Simulation summary

When a neutral interstitial Cu atom in TiSiC₂ (space group R3m) (biaxial ε∥ = -1%, (0001) plane in the ordered lattice's basis, cell size 64 atoms) is calculated with PBE, the calculated widest DOS gap near the Fermi level EF is 1.188 eV and the calculated HOMO-LUMO gap is 0.000 eV.
When ordered W₀.₅Mo₀.₅SSe (space group P6̄m2) is calculated with LDA, the calculated widest DOS gap near the Fermi level EF is 0.491 eV and the calculated HOMO-LUMO gap is 0.491 eV. In the lab, W0.5Mo0.5SSe (alloy, P63/mmc) shows an optical gap of 1.74 eV (nanostructure, UV-Vis absorbance).
We ran LDA on As substituting for Se (site 2 of 2) in ordered Cd₀.₂Zn₀.₈S₀.₆Se₀.₄ (space group Cm) (1/6 substitution) and found that its calculated widest DOS gap near the Fermi level EF is 0.886 eV and its calculated HOMO-LUMO gap is 0.000 eV.
When the neutral O self-interstitial in ordered HfGe₀.₅Si₀.₅O₄ (space group I4̄) (cell size N_atoms = 24) is calculated with HSE06@PBE, the calculated widest DOS gap near the Fermi level EF is 6.316 eV and the calculated HOMO-LUMO gap is 6.316 eV.
When ordered Mg₀.₅Zn₀.₅O (space group P3m1) (ε_biaxial = +2.4%, strain plane (0001)) is calculated with HSE06@PBE, the calculated widest DOS gap near the Fermi level EF is 3.422 eV and the calculated HOMO-LUMO gap is 3.422 eV. Experimentally, Mg0.5Zn0.5O (alloy, P63mc) has a band gap of 4.5 eV (film).
When MnNiF4 (space group Cmmm) is calculated with HSE06 (remark: doubtful), the calculated widest DOS gap near the Fermi level EF is 4.194 eV.
When SiO₂ (space group Ima2) is calculated with HSE06@PBE, the calculated widest DOS gap near the Fermi level EF is 7.463 eV and the calculated HOMO-LUMO gap is 7.463 eV. As measured, SiO2 (phase not stated) has a band gap of 9.0 eV (300 K).
We ran HSE06@PBE on a neutral Ga antisite on the In site in ordered In₀.₅Ga₀.₅S (space group P3̄m1) ((0001)-oriented, in-plane biaxial strain of +0.75%, supercell size 32 atoms) and found that its calculated widest DOS gap near the Fermi level EF is 1.677 eV and its calculated HOMO-LUMO gap is 1.677 eV.
When a neutral O interstitial in BaSrHf2O6 (space group Cmmm) (30-atom cell) is calculated with PBE, the calculated widest DOS gap near the Fermi level EF is 2.633 eV and the calculated HOMO-LUMO gap is 0.965 eV.
We ran LDA on GeBi₂Te₄ (space group R3m) and found that its calculated widest DOS gap near the Fermi level EF is 0.398 eV and its calculated HOMO-LUMO gap is 0.398 eV. As measured, GeBi2Te4 (R-3m) has a band gap of 0.18 eV.
When the neutral Te vacancy in ordered Mg₀.₂₅Zn₀.₇₅S₀.₇₅Te₀.₂₅ (space group P3m1) (cell size N_atoms = 32) is calculated with PBEsol, the calculated widest DOS gap near the Fermi level EF is 0.756 eV and the calculated HOMO-LUMO gap is 0.756 eV.
When Cd8S5Se3 (space group Pm) is calculated with LDA, the calculated widest DOS gap near the Fermi level EF is 0.684 eV and the calculated HOMO-LUMO gap is 0.684 eV.
When ScBiAl₂O₆ (space group R3) is calculated with r2SCAN, the calculated widest DOS gap near the Fermi level EF is 3.469 eV and the calculated HOMO-LUMO gap is 3.469 eV.
When Si substituting for Ga in ordered In₀.₅Ga₀.₅P (space group Pmn2₁) (biaxial ε∥ = -2.25% on (001), doping level 1/8) is calculated with PBE+D3(BJ), the calculated widest DOS gap near the Fermi level EF is 0.782 eV and the calculated HOMO-LUMO gap is 0.000 eV. In experiments on undoped In0.5Ga0.5P (alloy, F-43m), the band gap is 1.9 eV (298 K, direct, random alloy (disordered Ga/In)).
When Ga₃PAs₂ (space group P3m1) is calculated with WC, the calculated widest DOS gap near the Fermi level EF is 0.768 eV and the calculated HOMO-LUMO gap is 0.768 eV.
When N substituting for O (site 2 of 3) in monoclinic Cd₃TeO₆ (with 8.33% nitrogen) is calculated with HSE06@PBE (remark: doubtful), the calculated widest DOS gap near the Fermi level EF is 1.666 eV.
We ran vdW-DF-cx on a neutral Sr antisite on the Hf site in ordered Ba₀.₅Sr₀.₅Hf₀.₅Ti₀.₅O₃ (space group F4̄3m) (cell size N_atoms = 40) and found that its calculated widest DOS gap near the Fermi level EF is 2.570 eV and its calculated HOMO-LUMO gap is 0.000 eV.
We ran PBE+D3(BJ) on Bi substituting for Sn (site 2 of 2) in MgZnSn2O6 (space group R3) (1 in 8) and found that its calculated widest DOS gap near the Fermi level EF is 0.878 eV and its calculated HOMO-LUMO gap is 0.000 eV.
When ordered GeS₀.₂₅Se₀.₇₅ (space group Pm) is calculated with rev-vdW-DF2, the calculated widest DOS gap near the Fermi level EF is 0.804 eV and the calculated HOMO-LUMO gap is 0.804 eV. In experiments on GeS0.25Se0.75 (alloy, Pnma), the band gap is 1.27 eV (nanostructure, diffuse reflectance).
We ran optB88-vdW on I substituting for Se (site 2 of 3) in WMoSSe3 (space group P3m1) (1 in 12) and found that its calculated widest DOS gap near the Fermi level EF is 0.405 eV and its calculated HOMO-LUMO gap is 0.000 eV.
We ran HSE06@PBE on Ag substituting for Na in K₂NaAlF₆ (space group Fm3̄m) (1/4 substitution) and found that its calculated widest DOS gap near the Fermi level EF is 6.024 eV and its calculated HOMO-LUMO gap is 6.024 eV.
When the neutral N vacancy (site 3 of 4) in α-Ge₃N₄ (cell size N_atoms = 28) is calculated with PBE, the calculated widest DOS gap near the Fermi level EF is 1.363 eV and the calculated HOMO-LUMO gap is 0.000 eV.
We ran GFN1-xTB (tight binding) on As substituting for Si (site 3 of 5) in GeSi₅ (space group P2/m) (1/20 substitution) and found that its calculated widest DOS gap near the Fermi level EF is 0.388 eV and its calculated HOMO-LUMO gap is 0.000 eV.
When O substituting for N (next to 3 Al and 1 In) in ordered In₀.₅Al₀.₅N (space group Pmn2₁) (with 12.5% oxygen) is calculated with PBE, the calculated widest DOS gap near the Fermi level EF is 0.523 eV and the calculated HOMO-LUMO gap is 0.000 eV. Experiment gives In0.5Al0.5N (alloy, wurtzite, P63mc) an optical gap of 2.56 eV (film, sputtered on sapphire, degenerate n-type 10^20-10^21 cm-3, Burstein-Moss shifted).